## sodium metathioborate (R-3c), (10-11)-oriented surface
r2SCAN+rVV10 results
remark: about 0.6 eV less on a face of like energy
semilocal electron affinity: 3.29 eV
semilocal ionisation energy: 6.04 eV

## CaIn5O8 (F-43m)
DFT (r2SCAN) results
formation energy: -1.96 eV per atom

## Cu2CoO3 (Pmmn)
r2SCAN+U results
shear modulus: 53 GPa
Young's modulus: 138 GPa

## CdZn4Se5 (I-4), (210)-oriented surface
r2SCAN+rVV10 results
surface energy: 0.53 J/m²

## V5C2 (P-1)
DFT (r2SCAN) results
formation energy: -0.43 eV per atom

## Ni4GeB (C2/c)
DFT (r2SCAN) results
density: 8.57 g/cm³
energy above competing phases: 45 meV/atom
cohesive energy: 5.02 eV/atom
states at Fermi level: 0.53 per eV per atom

## Sr2GeSe4 (P2_1/m)
hybrid DFT (HSE06) results
theoretical band gap: 2.25 eV
lab value: Sr2GeSe4 (Ama2): band gap 2.0 eV (optical)

## HT-TbTiGe
DFT (r2SCAN) results
remark: 4f moments left out
largest atomic moment: 1.02 μB
magnetisation: 0.35 T
size of the spin polarisation at Fermi level: 35 %
lead of parallel spins over the best other order: 90 meV per magnetic atom
lab value: TbTiGe (P4/nmm): ordered moment 9 μB (for Tb, 2 K, neutron powder diffraction)